DFT results

Crystal & Space group & System & Functional & Remark & Theoretical min. direct gap [eV] & measured \\
\hline
BiScO$_{2}$Te & I4mm & - & PBE0 & - & 3.080 & - \\
In$_{6}$TeSe$_{2}$S$_{3}$ & Cm & uniaxially strained by -1.2% along [100] & HSE06@PBE & - & 1.081 & - \\
SnHf$_{2}$S$_{6}$ & - & sheet & GLLB-SC & - & 2.726 & - \\
In$_{4}$BP$_{5}$ & Cm & +1% isotropic strain within the (001) plane & PBE & - & 0.526 & - \\
AlSc$_{4}$N$_{5}$ & Immm & +3% isotropic strain within the (001) plane & HSE03 & - & 1.727 & - \\
Ca$_{2}$BaF$_{6}$ & P$\bar{3}$m1 & - & RPBE & - & 7.048 & - \\
AgPSe2 & C2/m & - & r2SCAN & - & 0.300 & - \\
lanthanum lutetium oxide & P3m1 & uniaxially strained by +1.5% along [11$\bar{2}$0] & HSE06@PBE & doubtful: the k-points may have missed a band edge, or a crossing of bands & 6.380 & LaLuO3 (Pnma): optical gap = 5.6 eV (at an unstated temperature, on a single crystal) \\